Simulation summary

[r2SCANh] SrCN2 in C2/m (remark: without LO-TO splitting): ω_max(Γ) = 2086 cm^-1
[r2SCAN meta-GGA] Bi2O3 in Ia-3 (remark: without LO-TO splitting): ω_max(Γ) = 506 cm^-1
[r2SCAN meta-GGA] Cu6Cr3RhMo4O24 in R-3 (remark: without LO-TO splitting): ω_max(Γ) = 764 cm^-1
[r2SCAN meta-GGA] Al2O3 in C2/m (remark: without LO-TO splitting): ω_max(Γ) = 951 cm^-1; vs measured: Al2O3 (corundum, R-3c): highest zone-centre phonon = 751 cm⁻¹ (ceramic, Raman backscattering)
[r2SCAN meta-GGA] LiGaTiGeO6 in P1 (remark: without LO-TO splitting): ω_max(Γ) = 759 cm^-1
[r2SCANh] orthorhombic Bi4Ti3O12 in Aea2 (remark: without LO-TO splitting): ω_max(Γ) = 865 cm^-1
[r2SCANh] ZnTiMoO6 in R3 (remark: without LO-TO splitting): ω_max(Γ) = 833 cm^-1
[r2SCAN meta-GGA] LiBiS2 in R-3m (remark: without LO-TO splitting): ω_max(Γ) = 268 cm^-1